First-principles data

Task: estimate the MS-PBEl result for the tetragonal titanium antimonide Ti₃Sb(101) surface in I4/mcm, No. 140 (7.0 Å film).
Answer: electron work function 3.48 eV

Task: estimate the optB88-vdW result for the orthorhombic Hf₂ZrRhAu₂Al₃(010) surface in Amm2, No. 38 (5.8 Å film).
Answer: electron work function 3.87 eV

Task: estimate the r²SCAN+rVV10 result for the monoclinic Sc-Ag-Ga compound Sc₃Ag₂Ga₄(001) surface in C2/m, No. 12 (21.8 Å film).
Answer: electron work function 4.21 eV

Q: What does HISS give for a (100)-cut slab of Ba-Zn-Al compound BaZnAl₃ (about 13 Å thick, with Ga for the outermost Zn)?
A: The electron work function is 3.52 eV.

Task: estimate the r2SCAN result for the cubic Er-Tl compound ErTl(110) surface in Pm3̄m, No. 221 (5.3 Å film) (remark: doubtful).
Answer: electron work function 3.58 eV

Task: estimate the PBEsol result for the monoclinic Au-Cu-Sn compound Au₂CuSn₄(110) surface in C2/m, No. 12 (11.6 Å film).
Answer: electron work function 4.28 eV

Task: estimate the r2SCAN result for the hexagonal yttrium gold silicide YAuSi(112̄0) surface in P6₃mc, No. 186 (10.6 Å film).
Answer: electron work function 4.07 eV

Task: estimate the HSE06 result for the orthorhombic vanadium cobalt nickel silicide VCoNi₂Si₅(010) surface in Imm2, No. 44 (7.6 Å film).
Answer: electron work function 4.73 eV

Q: What does TASK give for a (001) film of LiInF3 (about 13 Å thick (on the ordered crystal's own axes))?
A: The electron work function is 5.42 eV.

Q: What does HSE12 give for the orthorhombic Rh-Pt-In compound RhPt₃In(001) surface in Cmcm, No. 63 (7.9 Å film)?
A: The electron work function is 4.96 eV.

Q: What does PBEsol give for the tetragonal magnesium nickel phosphide MgNi₂P₂(100) surface in I4/mmm, No. 139 (11.5 Å film)?
A: The electron work function is 4.49 eV.

Task: estimate the TM result for the (100) surface of MgPd2 in Pnma (10.9 Å film).
Answer: electron work function 4.39 eV

Task: estimate the r2SCAN result for the (001) surface of Ba3Ag2Sn2 in C2/m (7.8 Å film).
Answer: electron work function 2.56 eV

Q: What does r²SCAN+SOC give for the orthorhombic Y-Pd-Au compound YPd₃Au₄(100) surface in Immm, No. 71 (5.9 Å film)?
A: The electron work function is 4.62 eV.

Q: What does HSE03 give for the orthorhombic calcium scandium oxide Ca₂ScO₃(001) surface in Immm, No. 71 (19.7 Å film)?
A: The electron work function is 3.39 eV.

Task: estimate the PBEsol result for the orthorhombic Nb-W-Mo compound NbW₆Mo₅(001) surface in Immm, No. 71 (20.1 Å film).
Answer: electron work function 4.73 eV

Task: estimate the HSE06 result for the (110) surface of RhCo2Ni in P4mm (3.6 Å film).
Answer: electron work function 4.22 eV

Task: estimate the r2SCAN result for the (100) surface of Mg2Sn5 in P4/mbm (5.2 Å film).
Answer: electron work function 4.19 eV

Task: estimate the r²SCAN+SOC result for the tetragonal ytterbium copper silicide YbCu₂Si₂(100) surface in I4/mmm, No. 139 (3.9 Å film).
Answer: electron work function 4.02 eV

Q: What does r2SCAN give for the (101) surface of Au2Zn2In in I4/mmm (10.7 Å film)?
A: The electron work function is 4.26 eV.

Q: What does LDA give for a (110) film of CaYIr (about 7 Å thick, with Mg for the outermost Ca)?
A: The electron work function is 3.66 eV.

Experimentally, VSe2 (P-3m1) has a work function of 5 eV (film, 1 layer, 300 K, synchrotron photoemission).
Q: What does rVV10 give for a two-dimensional (2D) nanosheet of hexagonal vanadium diselenide in P6̄m2, No. 187 (4 layers)?
A: The electron work function is 5.45 eV.

Q: What does HSE06 give for a (100)-cut slab of gold copper silicide Au₂Cu₈Si (about 13 Å thick (on the ordered crystal's own axes), with Li for the outermost Au)?
A: The electron work function is 3.03 eV.

Task: estimate the PBEsol result for a (110) film of HfTiCu (about 11 Å thick).
Answer: electron work function 4.03 eV